## PtPdSe3S [Cm]
rev-vdW-DF2 results
remark: doubtful: it relaxed to a cell whose proportions differ from the given one's by over 8%
volume: 21.7 Å^3/atom

## Cd2SnZn2Te5 [Cc]
DFT-PBEsol results
volume: 32.1 Å^3/atom

## hexagonal Gd2O3 [P-3m1]
DFT-PBEsol results
volume: 13.9 Å^3/atom
lab value: Gd2O3 (Ia-3): volume = 15.70 Å³/atom (diffraction)

## pyrochlore lanthanum stannate, -3% uniaxial strain along [001]
DFT-r2SCAN results
volume: 13.9 Å^3/atom

## C4O2Se4 [P21/c], +0.75% biaxial strain in the (010) plane
r²SCAN+D3(BJ) results
volume: 19.2 Å^3/atom

## Ta5Rh [Cmmm], +2% uniaxial strain along [100]
r²SCAN+D3(BJ)-ATM results
volume: 17.1 Å^3/atom

## FeLiNa2H6 [P-3m1], spins parallel
DFT-PBEsol results
volume: 10.7 Å^3/atom

## Co2Nb [I41/amd]
DFT-PBEsol results
volume: 12.2 Å^3/atom
lab value: Co2Nb (Fd-3m): volume = 12.95 Å³/atom (diffraction)

## Ir4In3Sn3 [P2/m]
DFT-HSE06 results
volume: 19.3 Å^3/atom

## AgC2N3 (silver dicyanamide) [Cmcm]
DFT-r2SCAN results
volume: 14.3 Å^3/atom
lab value: AgC2N3 (Pnma): volume = 14.53 Å³/atom (diffraction)

## Mn3NbHf2 [R-3m]
HSE03 results
remark: doubtful
volume: 18.2 Å^3/atom

## VCr2InB4 [Pmmm]
SevenNet-l3i5 (machine-learned potential) results
volume: 10.0 Å^3/atom

## AuNb [P4/mmm]
DFT-HSE06 results
volume: 17.2 Å^3/atom

## ZnTe (zinc telluride) [P6422], -1% biaxial strain in the (10-10) plane
DFT-HSE06 results
volume: 25.8 Å^3/atom
lab value: unstrained ZnTe (F-43m): volume = 28.22 Å³/atom (diffraction)

## Mo [Im-3m]
DFT-PBEsol results
volume: 15.3 Å^3/atom
lab value: volume = 15.57 Å³/atom (diffraction)

## Mg2GeO4 (magnesium orthogermanate) [I4/mmm]
DFT-PBEsol results
volume: 10.3 Å^3/atom
lab value: Mg2GeO4 (Fd-3m): volume = 10.01 Å³/atom (diffraction)

## AlPtCoTi [Pmma], +1.5% uniaxial strain along [010]
EAM (force field) results
volume: 14.7 Å^3/atom

## bismuthinite (Bi2S3) [Pnma], at 4 GPa
rev-vdW-DF2 results
volume: 23.1 Å^3/atom
lab value: Bi2S3 (Pnma) at ambient pressure: volume = 25.36 Å³/atom (diffraction)

## In4N3P [Cm]
DFT-PBEsol results
volume: 17.6 Å^3/atom

## Tl6Co5Mn [Cmmm], -1% biaxial strain in the (001) plane
DFT-r2SCAN results
remark: doubtful
volume: 17.6 Å^3/atom

## Ba2BiSbO6 [R-3]
vdW-DF2 results
volume: 17.0 Å^3/atom
lab value: volume = 15.66 Å³/atom (diffraction)

## C46H54Si2 [P-1], at 2 GPa
HSE06+D3(BJ) results
volume: 8.2 Å^3/atom
lab value: C46H54Si2 (P-1) at ambient pressure: volume = 9.48 Å³/atom (123 K, diffraction)

## AgLaBaS3 [Cmcm]
DFT-PBEsol results
volume: 25.1 Å^3/atom

## PtSrO3 [P6322]
MACE-MPA-0 (machine-learned potential) results
volume: 15.8 Å^3/atom